Calculated properties

- SnSb2Te4 in I-4m2, -2% uniaxial deformation along [001]: DFT (PBEsol) strain energy 3.830 meV atom⁻¹, uniaxial stress (tension positive) -2.045 GPa
- WSeS (tungsten sulfoselenide) in P-6m2: GFN1-xTB (tight binding) min. optical phonon freq. at Γ (imag. as negative) 16.20 cm^-1
- MgMoO3 in Cmcm: DFT (PBEsol) formation energy -2.18 eV/atom
- WP in P63/mmc, at 2.5 GPa, started as NiAs type: DFT (PBEsol) ρ_calc 12.62 g/cm³, average nearest-neighbor distance 2.443 Å, minimum nearest-neighbour distance for W 2.443 Å; vs observed: WP (MnP type, Pnma) at ambient pressure: density 12.06 g/cm³ (direct density measurement)
- Ga2AlSbAs2 in P3m1: hybrid DFT (HSE06) computed E_g^dir 0.505 eV
- Sc2CrPdSi3 in Pnma: DFT (PBE) magnetization M 0.00 Bohr magnetons per atom
- Mo3VS7Se in Cm, under an applied pressure of 6 GPa: PBE+D3(BJ) atomic volume 15.9 Å³ per atom
- Sn2Ge3 in R-3m: DFT (PBE) lattice constant a 4.334 Å, c lattice constant 53.09 Å, ρ_calc 5.253 g/cm³, average nearest-neighbor distance 2.600 Å, distance from tin to the closest atom in its first coordination shell 2.667 Å, first-shell Sn bond distance (max.) 2.880 Å
- LuSc2AlN4 in I-4m2: revTPSS (remark: doubtful: the gap is so narrow that the bands may be inverted) electron effective mass m* 0.17 mₑ
- HfTiO4 (hafnium titanate) in Pc, +1% equibiaxial strain in (001): DFT (PBE) electron effective mass m* 2.38 mₑ
- NbMo2ReS8 in P3m1: PBE+D3(BJ) ρ_calc 5.768 g/cm³, average nearest-neighbor distance 2.412 Å, lattice constant a 3.197 Å, c lattice constant 23.67 Å, mean distance between the niobium site and the 6 closest atoms 2.443 Å
- CaFeOS in Cmc21, -1.5% equibiaxial strain in (001): CHGNet 0.3.0 (machine-learned potential) (remark: doubtful: it relaxed to a cell whose proportions differ from the given one's by over 8%) atomic volume 17.9 Å³ per atom; vs observed: unstrained CaFeOS (P63mc): volume 17.29 Å³/atom (293 K, diffraction)
- Bi2RuScO6 in R3: DFT (PBEsol) ρ_calc 8.618 g/cm³, average nearest-neighbor distance 2.099 Å, lattice constant a 5.677 Å, c lattice constant 13.67 Å, mean distance between the scandium site and the 6 closest atoms 2.092 Å
- Pb2TeO5 in C2/c: DFT (PBEsol) computed E_gap 2.05 eV
- Ti2CoCu in P4/mmm: DFT (r2SCAN) magnetization M 0.01 Bohr magnetons per atom
- GaAlN2 in P3m1, -2.4% equibiaxial strain in (11-20): DFT (PBEsol) computed E_g^dir 2.793 eV
- CuIn in R-3m: DFT-LDA DOS within ~0.2 eV of E_F 0.348 states/eV per atom, average v_F 12.29 10⁵ m/s
- Ga4Al2P5As in Cm, +2% biaxial strain in (001), no Poisson relaxation: DFT (r2SCAN) hole effective mass m_h* harmonically averaged over directions 0.305 mₑ
- AlInN2 in P3m1: HSE06@PBE computed E_g^dir 1.577 eV; vs observed: Al0.5In0.5N (alloy, wurtzite, P63mc): optical gap 2.56 eV (film, sputtered on sapphire, degenerate n-type 10^20-10^21 cm-3, Burstein-Moss shifted)
- CoPtNi in P3m1: EAM (force field) bulk modulus K 187 GPa
- Co2TiAg in Pmm2: optB88-vdW DOS within ~0.2 eV of E_F 0.939 states/eV per atom, average v_F 2.348 10⁵ m/s, DOS spin polarization near E_F -18.31 %, maximum site-projected spin moment 0.834 Bohr magnetons
- Ca2CdNiO6 in P4/mmm: DFT (PBEsol) atomic volume 12.3 Å³ per atom
- TaGa3 in I4/mmm: DFT (PBEsol) ρ_calc 10.40 g/cm³, average nearest-neighbor distance 2.682 Å, lattice constant a 3.792 Å, c lattice constant 8.658 Å, mean distance between the tantalum site and the 12 closest atoms 2.812 Å; vs observed: a = 3.79, c = 8.94 Å (diffraction)
- RuNiSi2 in Pmn21: MACE-MPA-0 (machine-learned potential) formation energy -0.59 eV/atom
- NaEuGa6 in P4/mmm: MACE-MPA-0 (machine-learned potential) Voigt–Reuss–Hill shear modulus 22.00 GPa, aggregate Young's modulus Y (VRH) 55.42 GPa, c11 62.23 GPa, c12 25.58 GPa, c13 28.34 GPa, c33 56.63 GPa
- zinc-blende GaN in F-43m: PET-OMAD-S (machine-learned potential) bulk modulus K 180 GPa; vs observed: GaN (hexagonal): bulk modulus 210 GPa (derived from measured elastic constants, Brillouin scattering)
- rutile-type silica: HSE06@PBE computed E_gap 7.16 eV; vs observed: optical gap 8.75 eV (single crystal, 290 K, optical absorption threshold)
- SnSSe in R3m, keeping the WSSe lattice: TPSS DOS within ~0.2 eV of E_F 0.565 states/eV per atom, average v_F 7.275 10⁵ m/s
- Pb2ScNbO6 in Pmm2: DFT (PBE) (remark: doubtful: it includes the strain energy of another functional's geometry) formation energy -2.24 eV/atom
- W3TlO9 in P6mm, -3.6% biaxial strain in (10-10), no Poisson relaxation: DFT (PBE) average nearest-neighbor distance 1.978 Å, distance from thallium to the closest atom in its first coordination shell 3.147 Å, first-shell Tl bond distance (max.) 3.177 Å
- Pb2AlTaO6 in P4/mmm: SevenNet-l3i5+D3(BJ) (machine-learned potential) c44 98.90 GPa, Poisson's ratio from the Hill-averaged bulk and shear moduli 0.265, longitudinal sound velocity v_l (polycrystalline) 5.686 km/s, shear sound speed (polycrystalline) 3.213 km/s, Θ_D (elastic) 460.3 K
- TaNbN2 in P-6, +3% biaxial strain in the (0001) plane, other dimensions held: DFT (PBEsol) DOS within ~0.4 eV of E_F 0.139 states/eV per atom, strain energy 43.02 meV atom⁻¹, ⟨σ_∥⟩ (tension positive) 19.77 GPa